- Sc3InN4 (P21/m), -1.5% uniaxial strain along [100]: r²SCAN volume per atom 12 Å³ per atom
- InGaAlP3 (Cm), at 1 GPa: r²SCAN volume per atom 22 Å³ per atom
- SrFeO2 (P4/mmm), +0.8% biaxial strain in the (001) plane: PET-OMat-S (machine-learned potential) volume per atom 15 Å³ per atom [observed: unstrained SrFeO2 (P4/mmm): volume = 13.84 Å³/atom (diffraction)]
- Ta<sub>2</sub>NbWO<sub>8</sub> (C2/m), biaxially strained by +2.4% in the (001) plane: PBE volume per atom 12 Å³ per atom
- NbWMo<sub>2</sub>S<sub>8</sub> (Cm), under uniaxial strain of +2.4% in the [010] direction: GFN1-xTB (tight binding) volume per atom 17 Å³ per atom
- rutile-type ZrO<sub>2</sub> (P4<sub>2</sub>/mnm), biaxially strained by +1.2% in the (100) plane: PBE volume per atom 13 Å³ per atom [observed: unstrained ZrO2 (P21/c): volume = 11.72 Å³/atom (diffraction)]
- SiGe<sub>7</sub> (Cm), at 2 GPa: PBE volume per atom 23 Å³ per atom
- HfGeO<sub>4</sub> (P-4m2): MACE-MPA-0 (machine-learned potential) volume per atom 11 Å³ per atom [observed: HfGeO4 (I41/a): volume = 10.34 Å³/atom (diffraction)]
- Au<sub>2</sub>PdInSn<sub>4</sub> (P2/m): r²SCAN volume per atom 24 Å³ per atom
- WCrO6 (P4cc), at 2.5 GPa: PET-OMAD-S (machine-learned potential) volume per atom 12 Å³ per atom
- BiAlSe<sub>3</sub> (R3c): PBE volume per atom 26 Å³ per atom
- Ti<sub>6</sub>CN<sub>5</sub> (C2/m), biaxially strained by -1.5% in the (001) plane: PBE volume per atom 9 Å³ per atom